{"formula": "Ag₃TaS₂Te₂", "sg": "C2", "xc": "LDA", "theoretical smallest direct gap [eV]": 0.598}
{"formula": "K₂HfCl₂I₄", "sg": "C2/m", "case": "+2.4% strain along [001], no Poisson relaxation", "xc": "PBEsol", "theoretical smallest direct gap [eV]": 2.091}
{"formula": "SiSe₂ (silicon(IV) selenide)", "sg": "Ibam", "case": "at 2 GPa", "xc": "LDA", "remark": "doubtful: it relaxed to a cell whose proportions differ from the given one's by over 8%", "theoretical smallest direct gap [eV]": 1.371}
{"formula": "α-beryllium monoxide", "case": "sheared by +3.6% between the [112̄0] and [0001] axes", "xc": "DD-RSH-CAM", "theoretical smallest direct gap [eV]": 11.59, "measured": "unstrained BeO (wurtzite, P63mc): band gap 10.59 eV"}
{"formula": "Cd₄Hg₂S₄TeSe", "sg": "P1", "case": "+1.5% biaxial strain parallel to (001)", "xc": "PBEsol0", "theoretical smallest direct gap [eV]": 1.652}
{"formula": "Sc₂InN₃", "sg": "Immm", "case": "+1.6% biaxial strain parallel to (010)", "xc": "HSEsol", "theoretical smallest direct gap [eV]": 2.691}
{"formula": "Mg₂ZnCdSe₄", "sg": "Cm", "case": "+2% biaxial strain parallel to (010)", "xc": "LDA", "theoretical smallest direct gap [eV]": 1.160}
{"formula": "scheelite-type lutetium vanadate", "xc": "HSE12s", "theoretical smallest direct gap [eV]": 4.750, "measured": "LuVO4 (I41/amd): band gap 3.76 eV (optical absorption)"}
{"formula": "In4GaPAs4", "sg": "Imm2", "case": "-2.4% uniaxial strain along [010], other dimensions held", "xc": "HISS", "theoretical smallest direct gap [eV]": 1.131, "ΔE vs. the undeformed cell [meV per atom]": 6.137, "tension-positive uniaxial stress [GPa]": -3.196}
{"formula": "ScInGaN₃", "sg": "P3m1", "case": "uniaxially strained by +1.5% along [0001]", "xc": "PBE0", "theoretical smallest direct gap [eV]": 3.419}
{"formula": "BaMgAsBr", "sg": "P4/nmm", "case": "-1% biaxial strain parallel to (110)", "xc": "HSE06", "theoretical smallest direct gap [eV]": 1.962, "ΔE vs. the undeformed cell [meV per atom]": 1.313, "direction-averaged in-plane stress σip (positive for tension) [GPa]": -0.727}
{"formula": "Na₂O (sodium monoxide)", "sg": "Pnma", "xc": "M11-L", "theoretical smallest direct gap [eV]": 2.390}
{"formula": "SbSO", "sg": "I4/mmm", "case": "uniaxially strained by -1% along [110]", "xc": "HSE06", "remark": "doubtful", "theoretical smallest direct gap [eV]": 1.218}
{"formula": "beta-tellurium(VI) oxide", "case": "uniaxially strained by -1.5% along [0001]", "xc": "RS-DDH", "theoretical smallest direct gap [eV]": 3.382}
{"formula": "Cs₂K₂Cd₄AsP₃", "sg": "Cm", "case": "at 2 GPa", "xc": "CAM-B3LYP", "theoretical smallest direct gap [eV]": 3.340}
{"formula": "half-Heusler HfPtGe", "xc": "HSE06", "theoretical smallest direct gap [eV]": 2.075}
{"formula": "Cu₄Zn₂Si₂Se₅S₃", "sg": "P1", "xc": "HSE06", "theoretical smallest direct gap [eV]": 2.098}
{"formula": "BiGaSb₂S₆", "sg": "R3m", "xc": "r2SCAN+D3(BJ)", "theoretical smallest direct gap [eV]": 0.789}
{"formula": "GaAlTeS", "sg": "P3m1", "case": "-1.6% biaxial strain parallel to (0001)", "xc": "LDA", "theoretical smallest direct gap [eV]": 0.779}
{"formula": "Sr₂TaNO₃", "sg": "Cmcm", "case": "-3.6% biaxial strain in (010), no Poisson relaxation", "xc": "HSE03", "theoretical smallest direct gap [eV]": 1.685}
{"formula": "Zn₂Cd₂SeS₃", "sg": "P1", "xc": "GLLB-SC", "theoretical smallest direct gap [eV]": 2.203}
{"formula": "Cd₂Zn₄S₃Se₃", "sg": "P3m1", "case": "-0.5% biaxial strain parallel to (101̄0)", "xc": "HSE06", "theoretical smallest direct gap [eV]": 1.730, "ΔE vs. the undeformed cell [meV per atom]": 0.389, "direction-averaged in-plane stress σip (positive for tension) [GPa]": -0.540}
{"formula": "Cs3K2AuSb2", "sg": "R-3m", "xc": "r2SCAN+D4", "theoretical smallest direct gap [eV]": 1.722}
{"formula": "CdZn₃S₄", "sg": "Amm2", "case": "+1.6% biaxial strain parallel to (001)", "xc": "B3LYP", "theoretical smallest direct gap [eV]": 3.089, "measured": "Cd0.25Zn0.75S (alloy, P63mc): band gap 3.2 eV (film, optical absorption)"}
{"formula": "InTe (indium(II) telluride)", "sg": "P3̄m1", "xc": "HSE06+D3", "theoretical smallest direct gap [eV]": 0.764, "measured": "InTe (tetragonal TlSe-type, I4/mcm): band gap 0.4 eV (77 K, scanning tunnelling spectroscopy)"}
{"formula": "K₃Ta₂AsO₉", "sg": "P3̄m1", "xc": "evGW0@PBEsol", "theoretical smallest direct gap [eV]": 4.893}
{"formula": "W₂SeS₂Te", "sg": "Cm", "xc": "HSE12s", "theoretical smallest direct gap [eV]": 0.881}
{"formula": "3R-MoS2", "sg": "R3m", "case": "-0.8% biaxial strain in the (0001) plane", "xc": "HSE06+D3(BJ)", "theoretical smallest direct gap [eV]": 2.310}
{"formula": "HfSi₃C₄", "sg": "P4̄m2", "xc": "DD-RSH-CAM", "theoretical smallest direct gap [eV]": 1.834}
{"formula": "Mg3CdHg2Se6", "sg": "C2/m", "case": "on the lattice of Mg3CdHg2S6", "xc": "HSE06", "theoretical smallest direct gap [eV]": 2.191}
{"formula": "BeNa₂I₃Br", "sg": "Cm", "case": "in the unit cell of BeAg₂I₃Br", "xc": "PBE0", "theoretical smallest direct gap [eV]": 5.534}
{"formula": "In₃BSbAs₃", "sg": "R3m", "xc": "HSE06", "remark": "doubtful", "theoretical smallest direct gap [eV]": 0.348}